Calculated properties

According to PET-OMat-S (machine-learned potential), ZrSi5CGe5 (P3m1) has a V/N of 20.4 A^3/atom.
According to PBEsol, Ni4Ti3Ge4 (Immm) (ε_biax = +1% in the (001) plane) has a V/N of 13.7 A^3/atom.
According to HSE06, Pb2LaNbO6 (C2/m) has a V/N of 15.6 A^3/atom.
At the SevenNet-0 (machine-learned potential) level, Sr4TeSe3 (P4/mmm) shows a V/N of 33.1 A^3/atom.
According to r²SCAN, HgCdS2 (P21) has a V/N of 25.7 A^3/atom.
At the rVV10 level, C7H4BrNO (P21) (at 4 GPa) shows a V/N of 9.7 A^3/atom. Measurements on C7H4BrNO (P21) at ambient pressure find a volume of 11.71 Å³/atom (100 K, diffraction).
According to PBEsol, Cu3Ni3Ir (I4mm) has a V/N of 11.5 A^3/atom.
At the PBEsol level, AgAu3Sn (C2/c) shows a V/N of 18.1 A^3/atom.
According to HSE06+D3, GeH3Cl (monochlorogermane) (Cmc21) (under 4 GPa) has a V/N of 12.9 A^3/atom.
According to PET-OMat-S (machine-learned potential), LiEuP (P63/mmc) has a V/N of 20.7 A^3/atom.
According to r²SCAN+rVV10, SnC (tin monocarbide) (P63/mmc) has a V/N of 20.6 A^3/atom.
According to PBEsol, Pt3Fe (I4/mmm) (ε_biax = -0.75% in the (001) plane) has a V/N of 14.2 A^3/atom. As measured, unstrained Pt3Fe (Pm-3m) has a volume of 14.42 Å³/atom (diffraction).
According to PET-OMat-S (machine-learned potential), AgAuAl (Amm2) has a V/N of 16.8 A^3/atom.
According to PBEsol, Ir3AgCu4 (Cm) has a V/N of 13.2 A^3/atom.
According to r²SCAN+SOC, Al5Co4Mo (P4/mmm) (ε_biax = +2.4% in the (001) plane) has a V/N of 12.3 A^3/atom.
According to PBEsol, Ca3La6BC2Ga3 (C2/m) has a V/N of 26.0 A^3/atom.
According to TM, Y2NP (P4/nmm) (at 2 GPa) has a V/N of 19.4 A^3/atom.
According to PET-OMAD-S (machine-learned potential), Ca10N4SeS3 (P1) has a V/N of 20.4 A^3/atom.
According to PBEsol, Cu8Pt (I4/mmm) has a V/N of 11.8 A^3/atom.
At the HSE06 level, LaBaNaBr6 (P3) (ε_biax = -1% in the (0001) plane) shows a V/N of 30.6 A^3/atom.
According to LDA, CuCo7 (Fm-3m) has a V/N of 10.2 A^3/atom.
At the PET-OMat-S (machine-learned potential) level, Ta2Ir5Co (Amm2) shows a V/N of 14.7 A^3/atom.
At the PBEsol level, Ta6V2HfC6 (Immm) shows a V/N of 12.4 A^3/atom.
According to SevenNet-l3i5 (machine-learned potential), Ga3NiMg2 (R-3m) has a V/N of 16.3 A^3/atom.
At the MACE-MPA-0 (machine-learned potential) level, Ni2B3 (P63/mmc) (remark: doubtful: it relaxed to a cell whose proportions differ from the given one's by over 8%) shows a V/N of 8.2 A^3/atom.
At the r²SCAN level, AuScBa2O6 (Fm-3m) shows a V/N of 13.8 A^3/atom.
At the PBEsol level, Al5Cu3IrRu (Cm) shows a V/N of 14.0 A^3/atom.
According to r²SCAN, Ag4Au3 (Immm) (uniaxial strain ∥ [100]: +1.5%) has a V/N of 17.5 A^3/atom.
At the r²SCAN level, Ni5Mn (P-62m) (ε_biax = -1.5% in the (0001) plane) (remark: doubtful) shows a V/N of 10.8 A^3/atom.
According to SevenNet-0 (machine-learned potential), FeAcLiH6 (P3m1) has a V/N of 10.1 A^3/atom.
At the r²SCAN+rVV10 level, PtZrHfS6 (Cm) shows a V/N of 21.4 A^3/atom.
According to SCAN, CdScPS (R3m) has a V/N of 25.4 A^3/atom.